| formula | symmetry | case | method | remark | volume [Å³ per atom] | experiment |
|---|---|---|---|---|---|---|
| Cd1 Li2 Te2 | P2_1/m, no. 11 | - | DFT-PBEsol | - | 26.0 | - |
| Hg1 Mo1 O4 | P2/c, no. 13 | - | DFT (r2SCAN) | - | 13.1 | Hg1 Mo1 O4 (C2/c): volume 13.58 Å³/atom (diffraction) |
| SnGe4SSe4 | R3m | - | r²SCAN+rVV10 | - | 23.3 | - |
| Fe5 Ga4 Mn1 | P4/mmm, no. 123 | - | DFT-PBEsol | - | 11.4 | - |
| Al3 Re1 Si2 Zr3 | P-62m, no. 189 | uniaxially strained by +3% along [0001] | DFT-PBEsol | - | 17.2 | - |
| ilmenite-type ZnSnO3 | - | at a pressure of 10 GPa | vdW-DF2 | - | 11.8 | - |
| Mo1 Si1 Zr1 | Pnma, no. 62 | - | DFT (r2SCAN) | - | 16.9 | - |
| C10H6As4Te4 | Fmmm | - | r²SCAN+D3(BJ)-ATM | - | 19.6 | - |
| Nb | Fd-3m | - | DFT (LDA) | - | 17.8 | Nb (Im-3m): volume 18.07 Å³/atom (diffraction) |
| cubic perovskite BaNbO3 | - | - | PET-MAD-S 1.6 (machine-learned potential) | - | 13.8 | volume 13.18 Å³/atom (diffraction) |
| Br6 Tl2 W1 | Fm-3m, no. 225 | biaxial ε∥ = -3%, (111) plane | vdW-DF3-opt1 | - | 27.8 | - |
| Hf1 Se10 Sn4 | P-3m1, no. 164 | - | CHGNet 0.3.0+D3(BJ) (machine-learned potential) | - | 24.5 | - |
| Mg4Zr3TiO12 | P4/mmm | at 2 GPa | DFT-PBEsol | - | 12.7 | - |
| Ta2WS4Te2 | P3m1 | - | r²SCAN+D3(BJ) | - | 21.8 | - |
| InGaSbAs | Pmm2 | - | PET-OMat-S (machine-learned potential) | - | 29.8 | - |
| Ba1 Nb1 S3 | Pm-3m, no. 221 | biaxial ε∥ = +0.5%, (001) plane | PET-MAD-S 1.6 (machine-learned potential) | - | 23.4 | - |
| Ti3S4SeTe | P3m1 | - | rev-vdW-DF2 | - | 20.4 | - |
| Al1 As2 Ga7 Sb6 | Pm, no. 6 | biaxial ε∥ = +2.4%, (001) plane | DFT (r2SCAN) | - | 28.1 | - |
| Nb5Te2 | I4/mmm | - | r²SCAN+D3(BJ) | - | 20.8 | - |
| In7GaTe3Se5 | P3m1 | at 1.5 GPa | PET-MAD-S 1.6+D3(BJ) (machine-learned potential) | - | 29.5 | - |
| Cu1 O3 Sn2 | P2_1/m, no. 11 | - | rev-vdW-DF2 | - | 17.9 | - |
| Br5 Fe1 Rb2 | I4mm, no. 107 | - | DFT-PBEsol | not the ground state | 35.0 | - |
| B4 V3 | Immm, no. 71 | uniaxially strained by +3% along [001] | DFT (r2SCAN) | - | 8.6 | unstrained B4 V3 (Immm): volume 8.52 Å³/atom (diffraction) |
| Ba2Cu2PBiO | Cm | - | DFT-PBEsol | - | 23.3 | - |
| wurtzite ZnSe | P6_3mc, no. 186 | uniaxially strained by -3% along [11-20] | Stillinger-Weber (force field) | - | 22.5 | unstrained ZnSe (P63mc): volume 22.39 Å³/atom (diffraction) |
| N8 Pb3 Si3 | P-6, no. 174 | - | DFT-PBEsol | - | 13.7 | - |
| Be3 Cd1 Se2 Te2 | R3m, no. 160 | - | DFT (r2SCAN) | - | 22.7 | - |
| Nb1 O8 V1 Y2 | I-4m2, no. 119 | - | PET-OMAD-S (machine-learned potential) | - | 13.8 | - |
| TaPt3 | Pm-3m | +2% biaxial strain in the (110) plane | WC | - | 15.8 | unstrained TaPt3 (Pmmn): volume 15.39 Å³/atom (diffraction) |
| As1 B1 In1 Sb1 | Pmm2, no. 25 | - | PET-OMat-S (machine-learned potential) | - | 23.5 | - |
| K2CuAgHf2Se6 | Amm2 | - | SevenNet-0 (machine-learned potential) | - | 25.3 | - |
| Ga1 Ni5 Ti4 | P4/mmm, no. 123 | - | DFT-PBEsol | - | 12.9 | - |